DFT results

Hf1 O6 Si1 Ta1 (Imm2), constrained to the HfTaTiO6 lattice by DFT-r2SCAN -> density of states within about 0.2 eV of the Fermi level 0.097 states/eV per atom
B2 NiMn (Pm-3m) by PET-OMat-S (machine-learned potential) (remark: without LO-TO splitting) -> highest zone-center phonon 243 cm-1
Al1 B2 P2 Sb1 (P3m1), under an applied pressure of 10 GPa by DFT-PBE (remark: without LO-TO splitting) -> highest zone-center phonon 766 cm-1
Ge1 O8 Zr3 (Pmmm), constrained to the HfZr3O8 lattice by DFT-r2SCAN -> mean distance to the nearest neighbour 2.159 Å, mean distance from the Ge site to its 8 nearest neighbours 2.138 Å
TiNbAlC (P-3m1) by DFT-PBEsol -> volume 14.0 Å³/atom
In2AlP2As (I-4m2) by DFT-PBEsol -> lattice constant a 4.104 Å, lattice constant c 17.41 Å, density 4.455 g/cm³, mean distance to the nearest neighbour 2.484 Å
intermetallic W3Cr3Ga2 (Pmm2) by optB88-vdW (remark: doubtful: it includes the strain energy of another functional's geometry) -> formation energy 0.09 eV/atom
Br1 Ca1 H1 (P6_3/mmc), constrained to the CaHI lattice by DFT-PBE -> lowest optical phonon at the zone centre (negative if imaginary) -61.19 cm⁻¹, mean electronic relative permittivity 3.878
copper lead zirconium sulfide (Cu2PbZrS4) (Pm) by DFT-PBEsol -> mean distance from the S site to its first shell of neighbours 2.420 Å
Li2AuSn (F-43m), at 3 GPa by SCAN -> density of states within about 0.2 eV of the Fermi level 0.227 states/eV per atom, mean Fermi velocity 11.30 10⁵ m/s
tin magnesium oxide (SnMgO2) (P4mm) by rVV10 -> density 4.012 g/cm³, mean distance to the nearest neighbour 2.071 Å, lattice constant a 3.900 Å, lattice constant c 4.763 Å, mean distance from the Mg site to its 4 nearest neighbours 2.013 Å
Ba1 Ca1 Mg1 O8 Sn2 Sr1 (P3m1) by MACE-MPA-0 (machine-learned potential) -> formation energy -2.34 eV/atom
As1 Mg1 P1 Pb1 (R3m) by PET-MAD-S 1.6 (machine-learned potential) -> lowest optical phonon at the zone centre (negative if imaginary) 43.20 cm⁻¹
ordered Ge1.5Sn1.5N4 (R-3m) by SevenNet-l3i5 (machine-learned potential) (remark: without LO-TO splitting) -> highest zone-center phonon 663 cm-1
titanium platinum nickel silicide (Ti2PtNiSi4) (Pm) by PET-OMat-S (machine-learned potential) -> lowest optical phonon at the zone centre (negative if imaginary) 114.8 cm⁻¹
ordered Mg0.5Zn0.5O (R-3m) by optB88-vdW -> volume 9.9 Å³/atom
intermetallic TaW2 (Fmmm) by rev-vdW-DF2 -> density of states within about 0.2 eV of the Fermi level 0.454 states/eV per atom, mean Fermi velocity 7.729 10⁵ m/s
ordered In0.5Al0.5P (P3m1) by PBE+D3 -> mean electronic relative permittivity 9.098
beta-tin Ge (I4_1/amd) by DFT-PBEsol -> volume 18.4 Å³/atom [expt.: Ge (Fd-3m): volume 22.64 Å³/atom (298 K, diffraction)]
Mg5STe4 (R3m) by MACE-MPA-0 (machine-learned potential) -> volume 32.0 Å³/atom
indium gallium aluminum phosphide (In2GaAl3P6) (Cm), uniaxial [010] strain of -1% by DFT-PBEsol -> lattice constant a 20.63 Å, lattice constant b 3.920 Å, lattice constant c 6.886 Å, density 3.587 g/cm³, mean distance to the nearest neighbour 2.384 Å, shortest distance from Ga to its first shell of neighbours 2.334 Å
indium chromium fluoride (InCrF4) (P-43m) by DFT-PBEsol -> density of states within about 0.2 eV of the Fermi level 0.977 states/eV per atom, spin polarisation near the Fermi level 100 %
As1 Ga4 N1 P2 (Amm2), under an applied pressure of 8 GPa by DFT-PBEsol -> lattice constant a 3.609 Å, lattice constant b 7.331 Å, lattice constant c 10.28 Å, density 5.250 g/cm³, mean distance to the nearest neighbour 2.126 Å
ordered GeS0.5Se0.5 (R-3m), under an applied pressure of 0.5 GPa by GW (G0W0 from PBE) (remark: doubtful: the gap is so narrow that the bands may be crossed or inverted) -> calculated smallest direct gap 0.034 eV [expt.: GeS0.5Se0.5 (alloy, Pnma) at ambient pressure: smallest direct gap 1.38 eV (polarised absorption and photoreflectance)]